First-principles data

DFT-LDA gives Sr$_{4}$RhAg$_{3}$ (space group R$\bar{3}$m) a computed bandgap of 0.0 eV. HSE gives Hf$_{2}$S (space group P6$_{3}$/mmc) (-2.4% strain along the [1$\bar{1}$00] axis, no transverse cell relaxation) a computed bandgap of 0.0 eV. HSE12s+SOC predicts that Hg$_{2}$Cd$_{2}$S$_{2}$TeSe (space group P4/mmm) has a computed bandgap of 0.0 eV. sX-LDA predicts that stibnite (Sb$_{2}$S$_{3}$) ([001] axis strained uniaxially by +0.75%) has a computed bandgap of 1.5 eV. Experimentally, unstrained Sb2S3 (antimonite, Pnma) has a band gap of 1.7 eV. GGA-PBEsol predicts that LaCe$_{2}$Fe$_{3}$Ge$_{9}$ (space group Fmm2) has a computed bandgap of 0.0 eV. DD-RSH-CAM gives TlBiS$_{2}$ (space group R3m) a computed bandgap of 0.8 eV. As measured, TlBiS2 (R-3m) has a band gap of 0.4 eV. WC predicts that LaYO$_{3}$ (space group Imma) has a computed bandgap of 3.7 eV. PBEsol+U predicts that Ti$_{2}$N$_{2}$O (space group Cmc2$_{1}$) has a computed bandgap of 2.2 eV. HSE predicts that AgCuAl$_{4}$ (space group C2/m) has a computed bandgap of 0.0 eV. HSE gives TaNbCo$_{3}$Cu (space group R3m) a computed bandgap of 0.0 eV. rev-vdW-DF2 gives ZrPtSe$_{2}$Te$_{2}$ (space group P$\bar{3}$m1) a computed bandgap of 0.0 eV. r²SCAN predicts that In$_{5}$N$_{2}$As$_{2}$Sb (space group R3m) ([0001] axis strained uniaxially by +1%) has a computed bandgap of 0.0 eV. HSE gives RbPrSe2 (space group R-3m) (remark: doubtful: the run may have ended in a false, metastable or unconverged electronic or spin state) a computed bandgap of 0.0 eV. rVV10 gives AlGa$_{3}$Sn$_{4}$Se$_{4}$ (space group Pm) (keeping the AlGa$_{3}$Sn$_{4}$Te$_{4}$ lattice) a computed bandgap of 0.0 eV. optPBE-vdW predicts that NbWRuNi$_{5}$ (space group Pmm2) ((001) plane strained biaxially by -3%) has a computed bandgap of 0.0 eV. PBEsol+D3(BJ) gives U2Cu4Bi5 (space group I4/mmm) (remark: not the ground state) a computed bandgap of 0.0 eV. DD-RSH-CAM gives ScPO$_{4}$ (space group P6$_{2}$22) (keeping the AlPO$_{4}$ lattice) a computed bandgap of 9.7 eV. In the lab, unstrained ScPO4 (I41/amd) shows an optical gap of 7.0 eV (single crystal, excitonic). HSE gives HfSnO$_{4}$ (space group Cmmm) a computed bandgap of 4.2 eV. HSE06+D3 gives C$_{7}$H$_{8}$N$_{2}$O$_{2}$ (space group Cc) a computed bandgap of 2.8 eV. In the lab, it shows an optical gap of 2.49 eV (powder, diffuse reflectance). HSE gives LaSeH (space group P-6m2) a computed bandgap of 2.7 eV. r2SCAN+D3(BJ) gives BiIn2SbTe6 (space group Cm) a computed bandgap of 0.0 eV. DFT-LDA predicts that CrS (space group P6$_{3}$/mmc) ((0001) plane strained biaxially by -1.2%) has a computed bandgap of 0.0 eV. HSE06+D3 gives SiClF$_{3}$ (space group Cmc2$_{1}$) (under 4 GPa) a computed bandgap of 8.2 eV. LC-ωPBE predicts that Sn$_{3}$PtS$_{7}$Te (space group R3m) ([0001] axis strained uniaxially by +3%) has a computed bandgap of 5.6 eV.